Computed values

| compound | space group | case | theory | remark | result | experiment |
|---|---|---|---|---|---|---|
| filled skutterudite LaFe4P12 | - | - | PBEsol | doubtful | density of states within about 0.4 eV of the Fermi level 0.290 states/eV per atom | - |
| YAsGa4Al2N8 | I-4m2 | cell parameters taken from YScGa4Al2N8 | PBE | - | density of states within about 0.4 eV of the Fermi level 0.060 states/eV per atom | - |
| tetragonal Mn2Sb | P4/nmm | +3% axial strain along [001] at fixed cross-section | PBE | - | density of states within about 0.4 eV of the Fermi level 0.836 states/eV per atom; largest spin moment on one atom 3.255 μB; uniaxial stress, positive in tension 3.284 GPa | unstrained Mn2Sb (Cu2Sb type, P4/nmm): ordered moment = 2.13 μB (for Mn, site M(I)) |
| Nb3WO8 | Cmmm | +2% biaxial strain in the (010) plane | r2SCAN+rVV10 | - | density of states within about 0.4 eV of the Fermi level 0.436 states/eV per atom | - |
| Ir2AgCuAl12 | P3m1 | P = 15 GPa | vdW-DF-C09 | - | density of states within about 0.4 eV of the Fermi level 0.321 states/eV per atom | - |
| AlB3N3P | Cm | -0.5% uniaxial strain along [001] | LDA | - | density of states within about 0.4 eV of the Fermi level 0.115 states/eV per atom; energy relative to the unstrained cell 0.260 meV/atom; uniaxial stress, positive in tension -1.770 GPa | - |
| Pt2GeSi | Pmc21 | +1.5% axial strain along [010] at fixed cross-section | PBEsol | - | density of states within about 0.4 eV of the Fermi level 0.270 states/eV per atom; energy relative to the unstrained cell 2.677 meV/atom; uniaxial stress, positive in tension 3.586 GPa | - |
| HfTi5N6 | P-6m2 | - | rSCAN | - | density of states within about 0.4 eV of the Fermi level 0.348 states/eV per atom | - |
| Pt7NiGe3Si5 | Pm | under biaxial strain of +1.2% in the (001) plane | r2SCAN | - | density of states within about 0.4 eV of the Fermi level 0.251 states/eV per atom | - |
| HfNbO4 | P21/c | - | r2SCAN | doubtful | density of states within about 0.4 eV of the Fermi level 0.528 states/eV per atom | - |
| Zr2Sn2SSe7 | Cm | under biaxial strain of -3% in the (100) plane | LDA | - | density of states within about 0.4 eV of the Fermi level 0.238 states/eV per atom | - |
| Sr3Fe2O5Br2 | I4/mmm | under biaxial strain of +1% in the (001) plane | optB88-vdW | not the ground state | density of states within about 0.4 eV of the Fermi level 0.337 states/eV per atom; spin polarisation near the Fermi level -24.21 %; largest spin moment on one atom 3.324 μB | unstrained Sr3Fe2O5Br2 (I4/mmm): ordered moment = 4.07 μB (for Fe, 2 K, neutron powder diffraction) |
| D8m Mo5Si3 | - | - | PBE | - | density of states within about 0.4 eV of the Fermi level 0.658 states/eV per atom | - |
| HfWSe5 | Pmn21 | at 2.5 GPa | PBEsol | - | density of states within about 0.4 eV of the Fermi level 0.466 states/eV per atom | - |
| Sc2Ru2GeSi | Pmn21 | - | PBE | - | density of states within about 0.4 eV of the Fermi level 0.705 states/eV per atom | - |
| CrMoN2 | P-3m1 | P-3m1 ordering, 62% unlike pairs | r2SCAN | doubtful: the cells may differ in a second way, such as a distortion that only some of them made, so their differences needn't come from the stated change | density of states within about 0.4 eV of the Fermi level 0.564 states/eV per atom | - |
| TaW3S8 | Pmm2 | (010) biaxial strain, ε_∥ = +2%, ε_⊥ = 0 | GFN1-xTB (tight binding) | - | density of states within about 0.4 eV of the Fermi level 0.294 states/eV per atom; energy relative to the unstrained cell 9.719 meV/atom; mean in-plane stress, positive in tension 4.310 GPa | - |
| monoclinic Ni4B3 | - | - | WC | - | density of states within about 0.4 eV of the Fermi level 0.410 states/eV per atom | - |
| Al3B5As8 | P3m1 | - | r2SCAN+D3(BJ) | - | density of states within about 0.4 eV of the Fermi level 0.310 states/eV per atom | - |
| FeCoB2 | P21/m | - | r2SCAN | - | density of states within about 0.4 eV of the Fermi level 0.533 states/eV per atom; spin polarisation near the Fermi level -40.53 %; largest spin moment on one atom 1.630 μB | - |
| HfTaTi2O8 | Cmmm | - | WC | doubtful | density of states within about 0.4 eV of the Fermi level 0.343 states/eV per atom; spin polarisation near the Fermi level 54.92 % | - |
| Pt7FeNi8 | Fmmm | - | LDA | - | density of states within about 0.4 eV of the Fermi level 1.419 states/eV per atom; spin polarisation near the Fermi level -34.22 %; largest spin moment on one atom 2.967 μB | - |
| Ti4RuNi3Si4 | Pm | - | optB86b-vdW | - | density of states within about 0.4 eV of the Fermi level 0.708 states/eV per atom | - |
| SnGe10Si | Pm | - | GFN1-xTB (tight binding) | - | density of states within about 0.4 eV of the Fermi level 0.075 states/eV per atom | - |
| OsSe2 | Pa-3 | (001) biaxial strain, ε_∥ = -3.6%, ε_⊥ = 0 | PBE | - | density of states within about 0.4 eV of the Fermi level 0.075 states/eV per atom | - |
| PdSe2 | Pa-3 | +1.5% biaxial strain in the (110) plane, other dimensions held | PBEsol | - | density of states within about 0.4 eV of the Fermi level 0.585 states/eV per atom; energy relative to the unstrained cell 5.833 meV/atom; mean in-plane stress, positive in tension 2.988 GPa | - |
| Ti5Nb2NiSi8 | Pm | (001) biaxial strain, ε_∥ = +2%, ε_⊥ = 0 | PBEsol | - | density of states within about 0.4 eV of the Fermi level 0.508 states/eV per atom; energy relative to the unstrained cell 12.79 meV/atom; mean in-plane stress, positive in tension 6.858 GPa | - |
| Zr3CN2 | C2/m | C2/m order with 50% unlike pairs | PBE | - | density of states within about 0.4 eV of the Fermi level 0.295 states/eV per atom; energy relative to the C2/m order with 44% unlike pairs 0.696 meV/atom | - |
| PbSi5C5Sn | Cm | - | PW91 | doubtful | density of states within about 0.4 eV of the Fermi level 0.220 states/eV per atom | - |
| Ti2Mo2SeTe7 | P3m1 | (0001) biaxial strain, ε_∥ = -2.4%, ε_⊥ = 0 | LDA | - | density of states within about 0.4 eV of the Fermi level 0.517 states/eV per atom; energy relative to the unstrained cell 13.62 meV/atom; mean in-plane stress, positive in tension -3.800 GPa | - |
| TaMo2ReS8 | P2/m | P = 4.5 GPa | r2SCAN+D3(BJ) | - | density of states within about 0.4 eV of the Fermi level 0.482 states/eV per atom | - |
| MnFe5Se6 | P-3m1 | (0001) biaxial strain, ε_∥ = +2.4%, ε_⊥ = 0 | LDA | - | density of states within about 0.4 eV of the Fermi level 1.145 states/eV per atom; spin polarisation near the Fermi level -19.44 %; largest spin moment on one atom 3.093 μB; mean in-plane stress, positive in tension 4.684 GPa | - |